C20H12N4S4 (C2/c): calculated and measured properties

### Volume
| source | value | notes |
|---|---|---|
| r2SCAN+D3(BJ)-ATM | 11.02 Å³/atom | calculated |
| vdW-DF2 | 11.54 Å³/atom | calculated |
| PET-MAD-S 1.6+D3(BJ) (machine-learned potential) | 11.16 Å³/atom | calculated |
| PET-OMat-S+D3(BJ) (machine-learned potential) | 10.92 Å³/atom | calculated |
| r2SCAN+D3(BJ) | 10.91 Å³/atom | calculated |
| expt. | 11.37 Å³/atom | 293 K, diffraction |